We ran HSE06+D3 on ordered AgInTe0.5S1.5 in C2 and found that its volume is 25.6 Å³ per atom.
When Pt2CaAs in Pnma is calculated with HSE06 hybrid DFT, the calculated band gap is 0.00 eV.
When IrMnTe in F-43m is calculated with r2SCAN meta-GGA, the energy of formation is -0.27 eV per atom.
When silicon replacing phosphorus (Si_{P}) in monoclinic zinc diphosphide is calculated with the study of a defect (r2SCAN, along one configuration coordinate), the defect's Huang-Rhys factor is 4.0 and the room-temperature width of the acceptor's emission band is 0.21 eV.
When Ba2DyTaO6 in I4/m is calculated with DD-RSH-CAM (remark: 4f levels left out), the calculated excess of the least direct gap over the band gap by DD-RSH-CAM is 0.00 eV.
When Ga3Pt9Er2 in C2/c is calculated with r2SCAN meta-GGA, the shear modulus is 47 GPa and the Young's modulus is 130 GPa.
When SnAlGaInAu2 in P-4m2 is calculated with r2SCAN meta-GGA, the bulk modulus is 83 GPa.
We ran DFT (PBEsol) on Ir4ThCsGe4 in P4/nmm and found that its shear modulus is 39 GPa and its Young's modulus is 96 GPa.
When TaMgYSrO6 in Pc is calculated with r2SCAN meta-GGA, the bulk modulus is 154 GPa.
We ran HSE06 hybrid DFT on (NH4)3RbSn4Cl12 in P1 and found that its calculated least direct gap is 4.29 eV and its calculated band gap with spin-orbit coupling is 4.16 eV.
We ran r2SCAN meta-GGA on Ta2HfC2 in P-3m1 and found that its energy of formation is -0.74 eV per atom.
We ran HSE06 hybrid DFT on Al11Na10KO22 in Cm and found that its calculated least direct gap is 4.54 eV.
We ran r2SCAN+rVV10 on Si5O25As6 in R-3 and found that its energy of formation is -1.96 eV per atom.
When K6Si2H5S4F in P21 is calculated with HSEsol, the energy of formation is -0.99 eV per atom.
We ran HSE06 hybrid DFT on InCuSiSe4 in I-4 and found that its calculated band gap is 2.19 eV.
We ran r2SCAN meta-GGA on Ti2Th2AlCsO10 in P21/c and found that its volume is 13.8 Å³ per atom.
We ran r2SCAN+rVV10 on the (100) facet of Zn31PbTe32 in Pm and found that its surface energy is 0.39 J/m².
When AsPSe3 in P21/c is calculated with r2SCAN+D4, the bulk modulus is 18 GPa.
We ran HSE06 hybrid DFT on lanthanum copper oxytelluride (LaCuOTe) in P4/nmm and found that its calculated least direct gap is 2.21 eV and its calculated band gap with spin-orbit coupling is 1.98 eV. In experiments on it, the band gap is 2.4 eV (powder, optical measurement) and the band gap is 2.31 eV (P4/nmm, 298 K, bulk).
When the (100) facet of ordered Li2Hg0.5Cd0.5SnS4 in Pm is calculated with r2SCAN+rVV10, the semilocal electron affinity is 4.07 eV and the semilocal ionisation energy is 6.23 eV.
When the (021) surface of Se4N4 in C2/c is calculated with r2SCAN+rVV10, the surface energy is 0.20 J/m².
We ran r2SCAN meta-GGA on Ga3Pt4Ge4 in R-3m and found that its energy of formation is -0.45 eV per atom.
We ran r2SCAN meta-GGA on Ti6NaO12 in C2/m and found that its density is 3.66 g/cm³, its energy above competing phases is 7 meV/atom, its cohesive energy is 6.55 eV/atom and its states at Fermi level is 0.35 per eV per atom.
We ran HSE06+D3 on Ge2As4S9F2 in C2/m and found that its energy of formation is -0.50 eV per atom.
We ran r2SCAN+rVV10 on Ga12SbAs2P9 in Cm and found that its density is 4.55 g/cm³, its energy above competing phases is 37 meV/atom and its cohesive energy is 3.66 eV/atom.
We ran r2SCAN meta-GGA on Nb10Ta2AlSc10CoO48 in P1 and found that its density is 5.23 g/cm³, its energy above competing phases is 18 meV/atom and its cohesive energy is 6.93 eV/atom.
When the (001) facet of Cu2Gd4O in I4/mmm is calculated with r2SCAN meta-GGA, the work function is 2.41 eV.
We ran r2SCAN meta-GGA on W4VGe3 in I4/mcm and found that its energy of formation is 0.06 eV per atom.
We ran r2SCAN meta-GGA on the (001) facet of Ir3Al5Bi4O18 in P2 and found that its work function is 5.82 eV.
We ran HSE06 hybrid DFT on Ba3SrCaO(O2)4 in P4/nmm and found that its calculated band gap is 4.01 eV.
We ran r2SCAN meta-GGA on the (001) facet of PdW2Ta in P4/nmm (remark: on (001), next to Pd) and found that its energy of H2O's fragments side by side in r2SCAN is -0.46 eV.
We ran r2SCAN meta-GGA on Ca2CrN3 in C2/c and found that its largest atomic moment is 0.58 μB, its magnetisation is 0.00 T and its lead of parallel spins over the best other order is -6 meV per magnetic atom.